Computed values

[HSE06] Au3Ag8, (100)-cut slab, ~9 Å thick ({510} of the parent cubic lattice): mean density of states in a window of roughly ±0.2 eV centred on EF = 0.233 states/eV per atom
[BLYP] CsRbCa2Bi2 in P4mm, neutral Cs vacancy, 24-atom cell: calculated maximum gap around the Fermi energy = 1.100 eV, calculated electronic gap between occupied and empty levels = 0.000 eV
[PBEsol] (110) Y8Al surface in I4/mmm, tetragonal, d_slab = 14.8 Å: mean density of states in a window of roughly ±0.2 eV centred on EF = 1.660 states/eV per atom
[r2SCAN] Ge4SSeTe2 in R3m, rhombohedral, Bi_Te (site 1 of 2), substituted fraction x = 1/8: unit cell dimension a = 4.005 angstrom, c-axis lattice parameter = 43.30 angstrom, average distance from the impurity site to the 6 nearest atoms = 2.979 angstrom, atomic volume change ΔΩ/Ω0 = -0.193 %
[HSE06] In2Al4As5Sb in P3m1, Sn substituting for Al (site 2 of 4), 1 in 16 (remark: doubtful: it includes the strain energy of another functional's geometry): ΔE_sub = 1.7 eV
[PBEsol] (11-20) Hf2VCN2 surface in P3m1, trigonal, d_slab = 6.3 Å: work function Φ = 3.5 eV
[HSE06] Hf2ZnIn, (110)-cut slab, ~8 Å thick: work function Φ = 3.9 eV
[r2SCAN] ScTiMn4 in F-43m, cubic, V_Sc^{0}, vs. pure elements, 24 atoms/cell (remark: doubtful): formation enthalpy = 3.5 eV
[PBEsol] TiAu2 in I4/mmm, Al substituting for Au, 1 in 18: ΔE_sub = 0.8 eV
[BLYP] Mg4CdZnO6 in C2/m, monoclinic, Cd_Zn^{0}, vs. pure elements, 48 atoms/cell (remark: doubtful: it includes the strain energy of another functional's geometry): formation enthalpy = 1.3 eV
[HSE06] Ni2Zn2Ge, (10-10)-cut slab, approximately 14 Å thick, indexed in the ordered unit cell, with Pt on the outermost Ni sites: work function Φ = 4.7 eV
[r2SCAN] ScNiSi3 in Cmmm, orthorhombic: heat of formation = -0.6 eV/atom
[r2SCAN+SOC] HfIrCuAl in F-43m, (110) surface, 8.8 Å film: E_surf = 1.8 J/m^2
[HSE12s] full-Heusler MnRu2Sb: mean density of states in a window of roughly ±0.4 eV centred on EF = 0.316 states/eV per atom, spin polarisation in the vicinity of the Fermi level = 45.55 %, maximum atom-resolved spin moment = 4.339 μB [experiment: ordered moment 4.4 μB (for Mn, neutron diffraction)]
[PBEsol] CrRh3 in Pm-3m, Pt substituting for Rh, 16.7% Pt: mean density of states in a window of roughly ±0.4 eV centred on EF = 0.993 states/eV per atom, spin polarisation in the vicinity of the Fermi level = 39.04 %, total spin moment ms of the cell = 2.794 μB, maximum atom-resolved spin moment = 1.891 μB
[r2SCAN] (100) ScFeC2 surface in P4/nmm, tetragonal, d_slab = 9.9 Å: mean density of states in a window of roughly ±0.2 eV centred on EF = 0.297 states/eV per atom, spin polarisation in the vicinity of the Fermi level = 1.15 %, maximum atom-resolved spin moment = 2.832 μB